* RbTl3Br2Cl2 (space group R-3m), gap: HSE06, wavelength: 589, thickness: 500: r2SCAN+rVV10 with independent particles and HSE06's gap, where absorption reaches 1 per μm photon energy at which absorption reaches 1 per μm 3.62 eV
* potassium germanium chloride (space group P21/m): DFT (r2SCAN) formation energy -1.49 eV per atom
* Rb2TlInCl6 (space group Fm-3m): r2SCAN+rVV10 formation energy -1.75 eV per atom
* Rb2FeAuF6 (space group I4/m): r2SCAN+U formation energy -2.39 eV per atom
* CsCu4Se4 (space group P21/m): r2SCAN+rVV10 volume 25.2 Å³ per atom
* Li5GeP3 (space group C2/m): hybrid DFT (HSE06) calculated band gap 1.60 eV
* BeCO3 (space group Ama2): PBE0 formation energy -2.00 eV per atom; vs measured: BeCO3 (phase not stated): formation enthalpy -245 kcal/mol (298.15 K)
* LiCuMnS2 (space group Pccm): a test of r2SCAN's magnetic order (no splitting calculated) mean altermagnetic splitting in HSE06 0.000 eV
* PdAuSn8 (space group C222), compare: mixture: PBEsol against the same mixture energy in PBEsol above the mixture of its competing phases -33 meV per atom
* Ni2IrSi (space group I4/mcm): DFT (r2SCAN) shear modulus 79 GPa, Young's modulus 214 GPa
* ordered Rb0.2Na0.2Li0.6Br (space group P21): DFT (r2SCAN) density 2.90 g/cm³, cohesive energy 3.08 eV/atom
* CsAlSeI2 (space group Immm): r2SCAN+rVV10 calculated band gap 3.39 eV
* chalcopyrite MgSiAs2 (space group I-42d): r2SCANh formation energy -0.44 eV per atom
* Cu3ScS3 (space group P-31m): DFT (r2SCAN) density 4.87 g/cm³, cohesive energy 4.44 eV/atom
* Cr5O12 (space group R32): r2SCAN+U volume 14.8 Å³ per atom
* GeH2F2 (space group Fmm2): rev-vdW-DF2 density 2.82 g/cm³, energy above competing phases 93 meV/atom
* lithium chromium oxide (space group P63mc): r2SCAN+U largest atomic moment 2.41 μB, magnetisation 0.00 T, lead of parallel spins over the best other order -50 meV per magnetic atom; vs measured: LiCrO2 (R-3m): ordered moment 2.68 μB (for Cr, give or take 0.13)
* CoFeF6 (space group P-1): r2SCAN linear response magnon bandwidth by linear response 87 meV, Curie-Weiss temperature by linear response -527 K, spin-wave stiffness by linear response 1613 meV Å², mean-field Curie temperature by linear response 624 K
* TlInI2 (space group Amm2): r2SCAN+rVV10 density 6.38 g/cm³, energy above competing phases 0 meV/atom, cohesive energy 2.60 eV/atom
* La2Be2TiO7 (space group C2/c): DFT (r2SCAN) formation energy -3.36 eV per atom
* Mg4Mn2TiO8 (space group I4/mmm): r2SCAN+U calculated least direct gap 2.18 eV
* Ti5Be2B4 (space group Immm): DFT (r2SCAN) density 4.17 g/cm³, energy above competing phases 30 meV/atom, cohesive energy 5.76 eV/atom, states at Fermi level 0.32 per eV per atom
* dichromium boride (space group P6222): DFT-PBE density 6.76 g/cm³, energy above competing phases -3 meV/atom, cohesive energy 5.21 eV/atom, states at Fermi level 0.92 per eV per atom; vs measured: Cr2B (orthorhombic, Fddd): density 6.58 g/cm³ (theoretical density)
* Na3AuO2 (space group Fmmm): DFT (r2SCAN) density 4.60 g/cm³, energy above competing phases 38 meV/atom, cohesive energy 3.22 eV/atom
* RbCa2BrCl4 (space group I4/mcm): r2SCAN+rVV10 density 3.01 g/cm³, energy above competing phases 56 meV/atom, cohesive energy 4.06 eV/atom
* ordered Ga0.25Al0.75P (space group P63mc): r2SCANh calculated band gap 2.29 eV
* Cs2PtH2 (space group I4/mmm): r2SCAN+rVV10 formation energy -0.39 eV per atom
* Cs2LaInI6 (space group Fm-3m): HSEsol volume 52.5 Å³ per atom
* copper(II) chloride (space group Pca21): a study of an altermagnet's splitting in HSE06 (with r2SCAN+rVV10's k-mesh correction) mean altermagnetic splitting in HSE06 0.011 eV
* CuFe3S5 (space group Cc): DFT (r2SCAN) formation energy -0.50 eV per atom
* alpha-cadmium indium selenide: HSEsol magnetic moment 0.00 μB per atom
* Sr3Ni2O5 (space group Immm): r2SCAN+U volume 13.6 Å³ per atom